First-principles data

compound	symmetry	system	theory	remark	result	expt.
Hg2MnNiF10	P21/c, No. 14	-	PBE+U	-	atomic volume 14.4 A^3/atom	-
In3P2Sb	P3m1, No. 156	-	PET-OMAD-S (machine-learned potential)	-	minimum optical phonon frequency ω_min at the Γ point (imaginary modes negative) 38.45 1/cm	-
cubic lead(II) titanate	Pm-3m, No. 221	-	GLLB-SC	-	theoretical minimum direct band gap 3.114 eV	-
ordered InAs0.25P0.75	Cc, No. 9	-	mBJ	-	theoretical electronic band gap 1.15 eV	-
Ag4In	P-6m2, No. 187	ε_biax = +3.6% in the (0001) plane, all other strains zero	r²SCAN	-	density of electronic states g(E) within roughly 0.2 eV on either side of the Fermi level 0.253 states/eV per atom	-
ordered Ge0.5Si0.5O2	P63, No. 173	under 6 GPa	PBE	-	theoretical minimum direct band gap 4.554 eV	-
CuAlSb2P2	C2	-	PBEsol	-	ΔEf -0.02 eV/atom	-
boron nitride	-	atomically thin sheet, uniaxially strained by +2.4% along a shortest lattice vector	non-SCC DFTB+LJ (tight binding)	-	minimum optical phonon frequency ω_min at the Γ point (imaginary modes negative) 709.0 1/cm	-
HfZrCN	P4/mmm, No. 123	-	PBEsol	-	Debye temperature from elastic constants 625.1 K	-
PtGe	F-43m	-	r²SCAN	without LO-TO splitting	highest phonon wavenumber at q = 0 (without LO–TO splitting) 232 1/cm	-
WSO6	P4/mmm, No. 123	-	PET-OMAD-S (machine-learned potential)	-	G_VRH 130.3 GPa; modulus of elasticity (Hill average) 314.8 GPa; second-order elastic constant C11 519.5 GPa; second-order elastic constant C12 23.50 GPa; second-order elastic constant C13 0.12 GPa; second-order elastic constant C33 529.2 GPa	-
trigonal elemental selenium	-	-	PBEsol	-	atomic volume 24.0 A^3/atom	volume 27.10 Å³/atom (diffraction)
Ti3Ta2Pt4Cu	P4mm, No. 99	-	MACE-MPA-0 (machine-learned potential)	-	G_VRH 74.61 GPa; modulus of elasticity (Hill average) 198.6 GPa; second-order elastic constant C11 289.8 GPa; second-order elastic constant C12 141.9 GPa; second-order elastic constant C13 149.8 GPa; second-order elastic constant C33 299.8 GPa	-
ScB5P6	Amm2, No. 38	-	PBE+D3(BJ)	-	atomic volume 15.5 A^3/atom	-
BaSrTi2O6	Fm-3m	-	PBE	-	theoretical electronic band gap 1.80 eV	Ba0.5Sr0.5TiO3 (alloy, Pm-3m): optical gap 3.05 eV (film, spin-coated at 5500 rpm on Si, annealed at 850 C, Tauc plot from reflectance)
BiAsTa2O4S4	-	atomically thin sheet, constrained to the BiPTa2O4S4 lattice	HSE06	-	theoretical minimum direct band gap 3.129 eV	-
SiSn	Cm	-	PBE	-	ΔEf 0.18 eV/atom	-
InGaN2	Pmmn	-	rev-vdW-DF2	doubtful: the gap is so narrow that the bands may be inverted	me* 0.06 mₑ	-
TiV2NbSi8	Pmm2, No. 25	(001)-plane biaxial strain: -1%	r²SCAN	-	d_max from Si to its first coordination shell 3.018 Å; lattice strain Δd/d0 of the (001) planes 0.882 %	-
SnSi2O6	C2, No. 5	-	LDA	-	ΔEf -2.62 eV/atom	-
Hg2Zn6S7Se	P3m1	-	SevenNet-0 (machine-learned potential)	without LO-TO splitting	highest phonon wavenumber at q = 0 (without LO–TO splitting) 302 1/cm	-
ordered Ta0.375Nb0.625N	P3m1, No. 156	(0001)-plane biaxial strain: -1.6%	PBEsol	-	theoretical electronic band gap 0.00 eV	-
Ga2AlSbAs2	Cm, No. 8	(001)-plane biaxial strain: -1%	r²SCAN	-	lattice constant a 13.53 Å; lattice parameter b 4.082 Å; c 5.860 Å; mass per unit volume 4.961 g/cm3; average nearest-neighbor distance 2.476 Å; min. Al–1NN distance 2.446 Å	-
Ga2SeTe2	R-3m	-	LDA	-	density of electronic states g(E) within roughly 0.2 eV on either side of the Fermi level 0.423 states/eV per atom	-